1. (001) ordered Mg₁.₅Cd₀.₅RhCuSb₂ surface (space group Pm, No. 6): r2SCAN+rVV10 γ_surf 1.18 J/m2
2. PdTe2 (space group P-3m1): r2SCAN V/N 25.1 Å3/atom; vs expt.: volume = 23.90 Å³/atom (113 K, diffraction)
3. (110) LiBiS₂ surface (space group Fdd2, No. 43): r2SCAN γ_surf 0.34 J/m2
4. Sr2MgMoO6 (space group I4/m): HSE06 calculated bandgap 3.54 eV; vs expt.: band gap = 2.7 eV (powder, diffuse reflectance)
5. Zr₂ZnGa₅ (space group I4/mmm, No. 139): r2SCAN density ρ 7.39 g/cc, energy relative to competing phases 18 meV/atom, crystal binding energy relative to isolated atoms 3.89 eV/atom, DOS at EF 0.28 per eV per atom
6. Ag₂TiAl (space group P4mm, No. 99): r2SCAN (remark: the magnetic order is undecided) largest atom-resolved magnetic moment 0.71 Bohr magnetons, μ_0M_s 0.00 T, Fermi-level spin polarization magnitude 0.00 %, magnetic energy difference ΔE = E_other − EFM (lowest-energy other order) -2 meV per magnetic atom
7. Al₂Te₂Se (space group Cmc2₁, No. 36): r2SCAN+rVV10 density ρ 4.31 g/cc, energy relative to competing phases 35 meV/atom, crystal binding energy relative to isolated atoms 3.68 eV/atom
8. BiIn2O3F3 (space group P21212): r2SCAN+rVV10 V/N 13.2 Å3/atom